First-principles data

* InHF2 (P4/mmm), Ti substituting for In, 1 in 8: DFT-PBE unit-cell edge length a 4.267 Å, unit-cell parameter c 3.730 Å, doped-site bond distance d_avg, averaged over the 2 nearest neighbours 1.860 Å, ΔV/V (per-atom volumes) 1.604 %
* ordered Ge0.5Sn2.5N4 (Pm): DFT-PBEsol ρ 5.907 g/cm^3, mean nearest-neighbour distance 1.979 Å, unit-cell edge length a 8.564 Å, cell parameter along the b axis 3.371 Å, unit-cell parameter c 8.682 Å, lattice angle β of the conventional cell 119.2 °
* BiSb3Se2Te4 (Cm), ultrathin sheet, 2 monolayers: DFT-HSE06 (remark: doubtful) E_vac − E_VBM 4.91 eV
* FeNiB2 (Pmn21), (010)-oriented surface, film 5.1 angstroms in thickness: DFT-r2SCAN vacuum work function 4.48 eV
* CoNi2Si6 (Immm), (100)-oriented surface, film 5.7 angstroms in thickness: DFT-r2SCAN (remark: doubtful: it includes the strain energy of another functional's geometry) surface formation energy 1.74 J m⁻²
* LiF (Fm-3m), neutral V_F defect, 54-atom simulation cell: PBE0@PBE computed widest gap in the density of states around E_F 7.087 eV, computed HOMO-LUMO energy gap ΔE_HL 3.146 eV, net μ_spin per cell 1 Bohr magnetons, largest atomic spin magnetic moment 0.026 Bohr magnetons [lab value: undoped LiF (rock salt, Fm-3m): band gap = 13.7 eV (mostly low-temperature values)]
* Ti4C3N (R-3m), neutral V_C defect (site 2 of 2), supercell size: 32 atoms, reference: pure elements: PET-OMat-S (machine-learned potential) E_form 0.96 eV
* Al2NP (Pmn21): DFT-PBEsol polycrystalline shear wave velocity 4.249 km/s, Debye temperature from elastic constants 579.5 K
* Rh2Cu3Al5 (Cm), (010)-oriented surface, film 6.1 angstroms in thickness: DFT-PBE mean nearest-neighbour distance 2.483 Å, slab thickness between the outermost nuclei 4.306 Å, minimum atomic pair distance r_min 2.419 Å
* ordered InTe0.5Se0.5 (P3m1), ultrathin sheet, 3 monolayers: SevenNet-0+D3(BJ) (machine-learned potential) energy of cleavage 0.33 J m⁻²
* MnP-type PdGe (Pnma), (010)-oriented surface, film 5.4 angstroms in thickness: CHGNet 0.3.0 (machine-learned potential) surface formation energy 0.63 J m⁻²
* InAlSeTe (Pm): PET-OMat-S+D3(BJ) (machine-learned potential) VRH shear modulus G 14.89 GPa, polycrystalline Young's modulus (Hill) 37.76 GPa, highest phonon frequency at q = 0 for the cell used in the calculation 341.4 1/cm, Poisson's ratio (Voigt–Reuss–Hill average) 0.268
* SiC (P3m1), N_C defect (site 2 of 5), substitution level 1/20: DFT-PBE (remark: doubtful) net μ_spin per cell 0.125 Bohr magnetons, largest atomic spin magnetic moment 0.004 Bohr magnetons
* Sc2VN3 (P-3m1), (10-10)-oriented surface, film 5.2 angstroms in thickness: DFT-PBE (remark: doubtful: it includes the strain energy of another functional's geometry) surface formation energy 2.31 J m⁻²
* LuReNiAl (F-43m), (110) surface, 8.9 Å film: PET-OMat-S (machine-learned potential) surface formation energy 0.89 J m⁻²
* NbTiO4 (I-4m2), (100)-oriented surface, film 7.9 angstroms in thickness: revPBE vacuum work function 3.53 eV
* 2H-SnS2, ultrathin sheet, 2 monolayers: r2SCAN+D3(BJ) EA 5.21 eV [lab value: SnS2 (P-3m1): electron affinity = 4.16 eV (single crystal, 300 K, slight surface contamination, possible band bending, XPS and IPES)]
* Mg2CdZnO4 (Cm), (010)-oriented surface, film 5.1 angstroms in thickness: DFT-PBE EA 3.84 eV
* tetragonal scheelite BiVO4 (I41/a), (001) surface, 8.7 Å film: DFT-PBE E_vac − E_VBM 6.94 eV
* YCu2 (Imma), (100)-oriented surface, film 4.2 angstroms in thickness: DFT-r2SCAN average DOS within approximately ±0.2 eV of the Fermi level 0.863 states/eV per atom
* ilmenite-type ZnGeO3 (R-3), neutral Zn_Ge defect, 40-atom simulation cell: PBE+U net μ_spin per cell 2 Bohr magnetons, largest atomic spin magnetic moment 0.185 Bohr magnetons
* rocksalt ZrN, (110)-oriented surface, film 9.7 angstroms in thickness: DFT-PBEsol (remark: doubtful: it includes the strain energy of another functional's geometry) surface formation energy 2.81 J m⁻²
* cubic double perovskite Ba2YTaO6, (110)-oriented surface, film 8.9 angstroms in thickness: PBE0@PBE computed minimum vertical band gap 4.447 eV [lab value: bulk Ba2YTaO6 (Fm-3m): band gap = 4.6 eV (powder, diffuse reflectance)]
* ordered Al0.25In0.75P (P-43m): MS2 (remark: doubtful: it includes the strain energy of another functional's geometry) formation energy referenced to the F-43m phases of AlP and InP 10.01 meV per atom
* ordered NbS1.5Te0.5 (P3m1), neutral V_Te defect, supercell size: 24 atoms, reference: pure elements: PET-OMat-S (machine-learned potential) (remark: doubtful: it includes the strain energy of another functional's geometry) E_form 1.27 eV
* inverse spinel MgGa2O4 (Imma), neutral V_Ga defect (4-fold site), supercell size: 28 atoms, reference: pure elements: DFT-PBEsol E_form 9.88 eV
* ordered Hg0.5Zn0.5S (P3m1), (11-20)-oriented surface, film 3.9 angstroms in thickness: DFT-PBE surface formation energy 0.15 J m⁻²
* FeSb2 (Pnnm), (001) surface, 4.7 Å film: DFT (LDA) (remark: doubtful) surface formation energy 1.22 J m⁻²
* ordered Sn0.25Si0.75C (R3m), (11-20)-oriented surface, film 8.1 angstroms in thickness: DFT-PBE surface formation energy 2.10 J m⁻²
* Pb2SnCd2S5 (R3m), (11-20) surface, 4.0 Å film: DFT-PBEsol mean nearest-neighbour distance 2.562 Å, slab thickness between the outermost nuclei 2.229 Å, minimum atomic pair distance r_min 2.513 Å
* SnPtSSe3 (P3m1), N_S defect, substitution level 1/4: PBE+D3(BJ) energy of substitution 2.42 eV
* Ga5P2AsSb2 (Cm), neutral Ga-on-Sb antisite (site 2 of 2), 30-atom cell: DFT-PBE net μ_spin per cell 0.000 Bohr magnetons, largest atomic spin magnetic moment 0.000 Bohr magnetons